Simulation summary

## normal spinel CoGa₂O₄, +1% uniaxial deformation along [110]
DFT-PBE results
magnetic moment: 0.00 μB/atom

## wurtzite ZnTe
RPBE results
calculated band gap Eg: 1.04 eV
expt.: ZnTe (P63mc): band gap 2.3 eV (nanostructure, micro-photoluminescence of single nanowires at room temperature)

## elpasolite K₂NaAlF₆, +2% (111) biaxial strain, out-of-plane dimension fixed
DFT-PBEsol results
static dielectric constant: 8.9

## SrCu₂O₃ (Cmmm)
DFT-r2SCAN results
first-shell Sr bond distance (max.): 2.634 angstrom

## MoSiC2 (P3m1), +4.5% biaxial strain in the (11-20) plane
DFT (LDA) results
near-Fermi-level density of states (DOS, window half-width ≈ 0.4 eV): 0.465 states/eV per atom

## La₃Mg (Pm3̄m)
DFT (LDA) results
Hill-averaged Poisson ratio: 0.268
longitudinal wave velocity of the polycrystalline aggregate: 3.267 km/s
shear sound speed (polycrystalline): 1.840 km/s
θD from the mean sound velocity: 192.2 K

## LaPb₂NbO₆ (P4/mmm)
DFT-PBEsol results
cell volume per atom: 16.3 Å^3/atom

## Ga3AlAs4 (Pmm2), +2% biaxial strain in the (100) plane
HSE06@PBE results
calculated min. direct gap: 1.181 eV
expt.: Ga0.75Al0.25As (alloy, F-43m): band gap 1.81 eV (film, 300 K, direct, reflectivity)

## CrMnV2O8 (C2/m), -0.5% biaxial strain in the (001) plane
DFT-PBE results
remark: doubtful: the gap is so narrow that the bands may be crossed or inverted
calculated band gap Eg: 0.12 eV

## AlIn₃NSb₃ (R3m)
DFT-PBEsol results
cell volume per atom: 27.0 Å^3/atom

## BaTi₂O₅ (C2)
DFT-PBEsol results
minimum first-shell distance around Ti: 1.724 angstrom
first-shell Ti bond distance (max.): 2.154 angstrom

## TaMo (Cmmm)
DFT-PBEsol results
cell volume per atom: 16.4 Å^3/atom

## marcasite-type RuP2 (Pnnm)
DFT-PBEsol results
ΔEf: -0.70 eV/atom

## RbO₄Cl (F4̄3m), +2.4% (001) biaxial strain
DFT-PBE results
calculated density: 2.484 g/cc
nearest-neighbor distance averaged over all atoms: 1.764 angstrom
minimum first-shell distance around Cl: 1.471 angstrom
first-shell Cl bond distance (max.): 1.471 angstrom
εzz (z normal to the (001) plane): -1.784 %
expt.: unstrained RbO4Cl (Pnma): density 3.01 g/cm³

## MoReSe₄ (Cm), using the MoReTe₄ cell parameters
PBE+D3(BJ) results
calculated band gap Eg: 0.00 eV

## 2H-SnS2 (P-3m1), -2.4% biaxial strain in the (0001) plane
PBE+D3(BJ) results
frequency of the lowest Γ-point optical mode (negative values denote imaginary frequencies): 205.8 1/cm
ε∞ (isotropic average): 7.807
expt.: unstrained SnS2 (P-3m1): electronic permittivity 7.6 (in the basal plane, infrared reflectivity)